DFT results

Q: What does r2SCAN+U give for rhombohedral MgMnO3 in R-3, no. 148?
A: The largest atomic moment is 2.64 μB, the magnetisation is 0.72 T and the lead of parallel spins over the best other order is 2 meV per magnetic atom.
In the lab, it shows an ordered moment of 2.527 μB (for Mn, 3 K, powder neutron diffraction).